* GeN₈Si₄Sn (space group Pm, monoclinic): PBEsol+D3 electron effective mass 0.47 m₀
* Fe-Co-Pd compound Fe₇Co₅Pd₂ (space group P4/mmm, tetragonal), Zn_Fe center (site 3 of 4), 14.3% Zn substitution: DFT-PBEsol lattice constant a 2.762 Å, lattice parameter c 21.48 Å, average distance from the dopant site to its 13 nearest neighbors 2.653 Å, relative variation of the volume per atom 0.536 %
* H₄O₄P₂Zn (space group Pmma, orthorhombic): HLE17 calculated max. energy gap near E_F 5.533 eV, calculated highest occupied to lowest unoccupied eigenvalue gap 5.533 eV
* PdNiGe₂ (palladium nickel germanide) (space group P2₁/m, monoclinic), (010) facet, thickness t = 5.3 Å: HISS calculated band gap 0.00 eV
* Sr-Mg-Ga-Sn compound Sr₂Mg₃GaSn₄ (space group P4̄m2, tetragonal), neutral V_Sn center (site 3 of 3), simulation box of 30 atoms: r2SCAN+SOC density of states within about 0.4 eV of the Fermi energy 0.339 states/eV per atom
* Sb4Te3 (space group R-3m), Mg substituting for Sb (6-fold site), 1 in 16: hybrid DFT (HSE06) calculated highest occupied to lowest unoccupied eigenvalue gap 0.000 eV
* B20 AlPt: TM density of states within about 0.4 eV of the Fermi energy 0.243 states/eV per atom
* Y₃CuAl₃Si₂ (yttrium copper aluminum silicide) (space group P31m, trigonal), Ga_Al center, 1 of 9 replaced: DFT (r2SCAN) substitution energy 0.04 eV
* stannite Cu₂HgSe₄Sn, Pt_Sn center, 1 of 4 replaced: DFT-PBEsol substitution energy 1.48 eV
* Ga-Sn-Bi compound Ga₂Sn₂Bi (space group P4/mbm, tetragonal), (100) facet, thickness t = 12.8 Å: r2SCAN+SOC (remark: doubtful) density of states within about 0.2 eV of the Fermi energy 0.375 states/eV per atom
* uranium dodecaboride (UB₁₂) (space group Fm3̄m, cubic), (001) facet, thickness t = 3.7 Å: DFT-PBEsol calculated band gap 0.00 eV; vs observed: bulk UB12 (cubic UB12 type, Fm-3m): band gap 0 eV (a metal, no gap)
* Mg-La-Ir compound Mg₄LaIr₂ (space group P4₂/mnm, tetragonal): hybrid DFT (HSE06) (remark: doubtful: it includes the strain energy of another functional's geometry) formation enthalpy -0.47 eV atom⁻¹
* Pt-Cu-Al compound Pt₃CuAl₂ (space group P4/mmm, tetragonal), Zn_Cu center, 1 of 4 replaced: DFT (r2SCAN) substitution energy -0.62 eV
* LaRu4B4 (space group P42/n), Ce substituting for La, 1 in 4: DFT (r2SCAN) density of states within about 0.4 eV of the Fermi energy 0.534 states/eV per atom
* CaBi2S4 (space group R-3m), sheet, 2 layers: r2SCAN+D3(BJ) energy of cleavage 0.30 J m-2
* PtAl3 (space group Pnma), (110) surface, 7.6 Å film: hybrid DFT (HSE06) calculated band gap 0.00 eV
* AlC₂Fe₂MgNi₄ (space group I4/mmm, tetragonal): rev-vdW-DF2 (remark: doubtful: it includes the strain energy of another functional's geometry) mixing enthalpy with respect to P4/mmm MgFeNi₂C and P4/mmm AlFeNi₂C -8.764 meV atom⁻¹
* potassium difluoroiodate (KIO₂F₂) (space group Pca2₁, orthorhombic), Zr_I center, 1 of 4 replaced: DFT-PBEsol net spin magnetisation per cell 1 Bohr magnetons, largest on-site spin moment 0.175 Bohr magnetons
* BiGe₂HfO₈ (space group I4̄m2, tetragonal): r2SCAN+D3(BJ) calculated band gap 0.00 eV
* Ag-Al compound Ag₃Al₄ (space group R3m, rhombohedral), Si_Al center (site 4 of 4), 1 of 16 replaced: DFT (r2SCAN) (remark: doubtful) density of states within about 0.4 eV of the Fermi energy 0.285 states/eV per atom
* Co-Pt-Zn compound Co₄Pt₅Zn (space group P4/mmm, tetragonal), (110) facet, thickness t = 3.8 Å: hybrid DFT (HSE06) (remark: doubtful: the run may have ended in a false, metastable or unconverged electronic or spin state) WF 4.97 eV
* MgRh₃Zn₂O₈ (magnesium rhodium zinc oxide) (space group R3̄m, rhombohedral), neutral Mg_Rh center, 28-atom cell, chemical potentials of the pure elements: DFT-PBEsol E_f -3.69 eV
* dihafnium sulfide (Hf₂S) (space group P3̄m1, trigonal): optB88-vdW (remark: doubtful: it includes the strain energy of another functional's geometry) formation enthalpy -1.11 eV atom⁻¹
* RaCrS₂ (radium chromium sulfide), thin film exposing the (001) face, ca. 9 Å thick, in the ordered crystal's own setting, outermost S sites occupied by Se: DFT-PBEsol WF 3.39 eV
* Y₅ScGa₂O₂ (yttrium scandium gallium oxide) (space group Amm2, orthorhombic): DFT-PBEsol bulk modulus 87 GPa
* Ni-Cu compound NiCu₇ (space group P2/m, monoclinic): HSE03 density of states within about 0.4 eV of the Fermi energy 0.286 states/eV per atom
* La2AuP2O (space group C2/m): DFT (r2SCAN) lattice constant a 15.46 Å, lattice parameter b 4.282 Å, lattice parameter c 10.10 Å, D_calc 7.221 g/cm^3, mean nearest-neighbor separation 2.385 Å, interaxial angle β in the conventional cell 130.5 °; vs observed: a = 15.373, b = 4.274, c = 10.092 Å (single crystal, single-crystal X-ray diffraction, on the paper's own axes)
* MnCu₄S₅ (manganese copper sulfide) (space group I4̄, tetragonal), (100) facet, thickness t = 8.1 Å: DFT (r2SCAN) WF 5.95 eV
* Li₄Sc₃InTe₈ (lithium scandium indium telluride) (space group C2/m, monoclinic): DFT (r2SCAN) calculated band gap 0.26 eV
* CaPtGa (space group P-6m2), neutral B interstitial, 36-atom cell: DFT (r2SCAN) density of states within about 0.4 eV of the Fermi energy 0.510 states/eV per atom
* potassium oxide (K₂O) (space group P4₂/mnm, tetragonal): optB88-vdW average volume per atom 25.6 A^3/atom; vs observed: K2O (Fm-3m): volume 22.22 Å³/atom (diffraction)
* cubic double perovskite strontium aluminum tantalate, As_O center, 1 of 24 replaced: DFT-PBEsol net spin magnetisation per cell 1.001 Bohr magnetons, largest on-site spin moment 0.305 Bohr magnetons